First-principles data

Crystal  Symmetry  Case  lab value  Functional  Result
orthorhombic Pb3GeSn2  Imm2  -  -  GGA-PBE  volume 37.9 A^3/atom
monoclinic NiCo3Si8  C2/m  +2% strain along the [100] axis, no transverse cell relaxation  -  GGA-PBE  density of states within about 0.4 eV of the Fermi energy 0.288 states/eV per atom; E_strained − E_unstrained 4.589 meV atom⁻¹; uniaxial stress (+ tensile, − compressive) 5.705 GPa
rhombohedral Fe3AlO6  R3  -  -  SevenNet-0 (machine-learned potential)  single-crystal elastic constant C44 74.18 GPa; VRH Poisson's ratio 0.295; polycrystalline longitudinal sound velocity 7.506 km s⁻¹; S-wave velocity of the polycrystalline material 4.049 km s⁻¹; elastic Debye temperature θD 621.7 K
2H-tungsten(IV) selenide  P63/mmc  -4.5% biaxial strain parallel to (0001)  unstrained WSe2 (P63/mmc): volume = 20.15 Å³/atom (diffraction)  r2SCAN+rVV10  volume 19.3 A^3/atom